With GGA-PBE, we obtain for a 2D sheet of H2 O2 Zn1 a calculated largest energy gap near the Fermi level of 2.320 eV and a calculated ε(lowest unoccupied) − ε(highest occupied) of 2.320 eV.
With r2SCAN meta-GGA, we obtain for RhF3 (R-3c) a calculated largest energy gap near the Fermi level of 1.169 eV and a calculated ε(lowest unoccupied) − ε(highest occupied) of 1.169 eV.
With GGA-PBE, we obtain for Si_Al in zinc aluminate spinel (No. 227) (25% Si) a calculated largest energy gap near the Fermi level of 2.998 eV and a calculated ε(lowest unoccupied) − ε(highest occupied) of 0.000 eV.
Calculations on ordered In₀.₂₅Ga₀.₇₅Se (No. 156) with HSE06@PBE yield a calculated largest energy gap near the Fermi level of 1.237 eV and a calculated ε(lowest unoccupied) − ε(highest occupied) of 1.237 eV.
Calculations on La_Mg (site 2 of 3) in ordered Mg₀.₃₇₅Zn₀.₆₂₅O (No. 6) (1 in 6) with GGA-PBEsol yield a calculated largest energy gap near the Fermi level of 1.486 eV and a calculated ε(lowest unoccupied) − ε(highest occupied) of 0.000 eV.
With GGA-PBEsol, we obtain for Zn_In (site 1 of 2) in ordered In₀.₅Ga₀.₅P (No. 160) (1 in 8) a calculated largest energy gap near the Fermi level of 0.794 eV and a calculated ε(lowest unoccupied) − ε(highest occupied) of 0.000 eV. In the lab, In0.5Ga0.5P (phase not stated) shows a band gap of 1.83 eV (p-type).
With HSE03, we obtain for YScInN3 (P3m1) a calculated largest energy gap near the Fermi level of 1.816 eV and a calculated ε(lowest unoccupied) − ε(highest occupied) of 1.816 eV.
With HSEsol, we obtain for Al_In (q = 0) in ordered Al₀.₂₅In₀.₇₅N (No. 215) (32-atom cell) a calculated largest energy gap near the Fermi level of 1.558 eV and a calculated ε(lowest unoccupied) − ε(highest occupied) of 1.558 eV.
With DFT-LDA, we obtain for As_Ge (next to 3 Ge and 1 Si) in Ge1 Si2 (No. 156) (1 in 12) a calculated largest energy gap near the Fermi level of 0.217 eV and a calculated ε(lowest unoccupied) − ε(highest occupied) of 0.000 eV.
Calculations on As substituting for O in Sc2O3 (R-3c) (1 in 24) with r²SCANh (remark: doubtful) yield a calculated largest energy gap near the Fermi level of 1.739 eV. Experimentally, undoped Sc2O3 (cubic, Ia-3) has a band gap of 6.0 eV.
Calculations on GaN (gallium(III) nitride) (No. 166) with GGA-PBEsol yield a calculated largest energy gap near the Fermi level of 0.771 eV and a calculated ε(lowest unoccupied) − ε(highest occupied) of 0.771 eV. In the lab, GaN (wurtzite, P63mc) shows a band gap of 3.4 eV (optical).
Calculations on Ga_In (q = 0) (site 1 of 3) in Al4 Ga1 In7 N12 (No. 156) (24-atom cell) with HSE06@PBE yield a calculated largest energy gap near the Fermi level of 1.544 eV and a calculated ε(lowest unoccupied) − ε(highest occupied) of 1.544 eV.
With r2SCAN meta-GGA, we obtain for Cr1 Li1 S2 (No. 12) a calculated largest energy gap near the Fermi level of 1.519 eV and a calculated ε(lowest unoccupied) − ε(highest occupied) of 1.519 eV.
Calculations on CsLiTeO4 (I-4) with GGA-PBE yield a calculated largest energy gap near the Fermi level of 2.850 eV and a calculated ε(lowest unoccupied) − ε(highest occupied) of 2.850 eV.
With r²SCAN0, we obtain for Ba2 O6 Ti1 Zr1 (No. 225) a calculated largest energy gap near the Fermi level of 4.996 eV and a calculated ε(lowest unoccupied) − ε(highest occupied) of 4.996 eV. When Ba2 O6 Ti1 Zr1 (alloy, Pm-3m) is measured, the band gap is 3.3 eV (diffuse reflectance).
Calculations on V_S (q = 0) in Cd1 S1 Se3 Zn3 (No. 160) (32-atom cell) with HSE06@PBE yield a calculated largest energy gap near the Fermi level of 2.487 eV and a calculated ε(lowest unoccupied) − ε(highest occupied) of 2.487 eV.